Computed values

| Crystal | Symmetry | System | Theory | Remark | Result | lab value |
|---|---|---|---|---|---|---|
| NdS | Fm-3m | +1.2% uniaxial strain along [001] | DFT (PBE) | - | computed E_gap 0.0 eV | unstrained NdS (NaCl type, Fm-3m): band gap 0 eV (a metal, no gap) |
| AgCu2Sn | R3m | at 8 GPa | PET-MAD-S 1.6 (machine-learned potential) | - | V/N 15 Å³ per atom | - |
| K2FCl | P4/mmm | - | PET-MAD-S 1.6 (machine-learned potential) | without LO-TO splitting | highest optical phonon frequency at Γ 231 cm-1 | - |
| β-Si3N4 | - | -3% axial strain in the [1-100] direction | vdW-DF-cx | - | hole conductivity effective mass (directional harmonic mean) 0.975 mₑ; E_strained − E_unstrained 8.739 meV atom⁻¹; axial stress under uniaxial loading (tensile positive) -8.544 GPa | - |
| wurtzite SiGe | P63mc | - | WC | - | computed lowest direct band-gap energy E_dir 0.385 eV | - |
| LaBiAl2O6 (lanthanum bismuth aluminum oxide) | R32 | - | r²SCAN+D3(BJ)-ATM | - | hole conductivity effective mass (directional harmonic mean) 1.811 mₑ | - |
| SrCoSn | Pnma | - | DFT (PBE) | - | E_form -0.2 eV atom⁻¹ | - |
| TaNbN2 | P-6 | - | r2SCAN meta-GGA | doubtful: it includes the strain energy of another functional's geometry | E_form -1.4 eV atom⁻¹ | - |
| NbSbBr | P-6m2 | - | rev-vdW-DF2 | - | E_form -0.4 eV atom⁻¹ | - |
| YSc2InN4 (yttrium scandium indium nitride) | I4/mmm | - | SevenNet-l3i5 (machine-learned potential) | - | V/N 13 Å³ per atom | - |
| GaP (gallium phosphide) | - | - | DFT (PBE) | - | lattice parameter along the a axis 5.506 Å; density 4.007 g/cm³; average nearest-neighbor distance 2.384 Å | a = 5.45 Å (zincblende, 300 K), density 4.13 g/cm³ (theoretical density) |
| Pd5IrGeSi2 | Amm2 | - | r2SCAN meta-GGA | - | lattice parameter along the a axis 3.717 Å; unit-cell parameter b 10.87 Å; c 6.537 Å; density 10.72 g/cm³; average nearest-neighbor distance 2.430 Å; d_min(Si–first shell) 2.314 Å | - |
| GaAl2As3 (gallium aluminum arsenide) | P3m1 | - | PBE0@PBE | - | computed lowest direct band-gap energy E_dir 2.605 eV | - |
| Ga4NP3 | P-4m2 | +6.75% shear deformation between [100] and [001] | DFT (PBE) | - | effective mass of electrons 0.08 mₑ | - |
| In2PBr | - | two-dimensional structure, biaxial in-plane strain ε = +2.4% | PET-MAD-S 1.6+D3(BJ) (machine-learned potential) | - | E_strained − E_unstrained 9.064 meV atom⁻¹; average in-plane stress (tensile positive) 2.190 N/m | - |
| anatase TiO2 | I41/amd | +1% biaxial strain in the (001) plane | Buckingham (force field) | - | lowest optical phonon frequency at Γ (imaginary shown as negative) 227.7 cm-1 | - |
| WTi2ReS8 (tungsten titanium rhenium sulfide) | P-6m2 | - | vdW-DF-C09 | - | net magnetic moment μ 0.0 μB per atom | - |
| Hg3Sb2 (mercury antimonide) | Pn-3m | - | DFT (PBEsol) | - | V/N 31 Å³ per atom | - |
| CuO (copper oxide) | P6_3mc | pressure: 2.5 GPa | AM05 | - | near-Fermi-level density of states (DOS, window half-width ≈ 0.2 eV) 1.069 states/eV per atom; mean magnitude of the group velocity on the Fermi surface 2.376 10⁵ m/s; H − H(P63/mmc) -155.0 meV atom⁻¹ | - |
| MnPtNi6 intermetallic | P4/mmm | - | PET-OMat-S (machine-learned potential) | - | E_form -0.1 eV atom⁻¹ | - |
| CaMn2PAs | I4mm | - | DFT-LDA | - | net magnetic moment μ 0.6 μB per atom | - |
| LiCl (lithium chloride) | P6_3/mmc | - | DFT (PBE) | - | total energy with respect to the NaCl-type structure 102.7 meV atom⁻¹ | - |
| MnPtSb (manganese platinum antimonide) | P-43m | - | DFT-LDA | doubtful: it includes the strain energy of another functional's geometry | ΔE vs. F-43m order 226.0 meV atom⁻¹ | - |
| Ti6C5 | C2/m | - | rSCAN | - | near-Fermi-level density of states (DOS, window half-width ≈ 0.4 eV) 0.283 states/eV per atom | - |
| GeSb2Se4 | I-4m2 | pressure: 1 GPa | DFT (PBEsol) | - | lattice parameter along the a axis 5.620 Å; c 11.07 Å; density 6.006 g/cm³; average nearest-neighbor distance 2.773 Å; d_min(Ge–first shell) 2.723 Å; longest Ge–X distance (X = first-shell neighbor) 2.811 Å | - |
| TiMoN2 | P-3m1 | - | DFT (PBEsol) | - | E_form -1.2 eV atom⁻¹ | - |
| ZrSSe | C2/m | - | HSE06@PBE | - | computed E_gap 1.2 eV | ZrSSe (alloy, P-3m1): band gap 1.32 eV (optical absorption) |
| Zr3Mo2AlN6 | P3m1 | - | r2SCAN meta-GGA | doubtful: it includes the strain energy of another functional's geometry | E_form -1.0 eV atom⁻¹ | - |
| V5CN4 | R-3m | (11-20) in-plane biaxial strain of +1% | r2SCAN meta-GGA | - | c 35.96 Å; density 6.092 g/cm³; average nearest-neighbor distance 2.044 Å; d_min(N–first shell) 2.046 Å; longest N–X distance (X = first-shell neighbor) 2.144 Å; strain perpendicular to the (11-20) plane -0.694 % | - |
| TiWO5 (titanium tungsten oxide) | Pmm2 | - | r2SCAN meta-GGA | - | computed E_gap 0.5 eV | - |
| ordered Cd0.5Zn0.5Se0.5Te0.5 | R3m | (10-10) in-plane biaxial strain of -2.4% | Stillinger-Weber (force field) | without LO-TO splitting | highest optical phonon frequency at Γ 309 cm-1 | - |
| Bi2OTe2 | P4/nmm | lattice fixed to that of Bi2OSe2 | PBE+D3(BJ) | - | computed lowest direct band-gap energy E_dir 0.638 eV | - |